Ag3P11 (Cm): theory against experiment

Volume
- calculated, revTPSS: 20.29 Å³/atom
- calculated, r2SCAN: 20.54 Å³/atom
- calculated, AM05: 20.25 Å³/atom
- calculated, PET-OMAD-S (machine-learned potential): 19.78 Å³/atom
- calculated, PBEsol: 19.8 Å³/atom
- calculated, r²SCAN+rVV10: 20.21 Å³/atom
- calculated, HSE06: 20.67 Å³/atom
- calculated, the RPA on the volume (on r²SCAN's orbitals): 20.35 Å³/atom
- calculated, PBE: 20.91 Å³/atom
- calculated, HSEsol: 19.93 Å³/atom
- calculated, TM: 19.92 Å³/atom
- calculated, PET-OMat-S (machine-learned potential): 20.81 Å³/atom
- experiment: 20.31 Å³/atom (diffraction)

Density
- calculated, PBE: 3.77 g/cm³
- calculated, HSE06: 3.811 g/cm³
- calculated, r2SCAN: 3.84 g/cm³
- experiment: 3.88 g/cm³ (monoclinic, X-ray density, X-ray diffraction)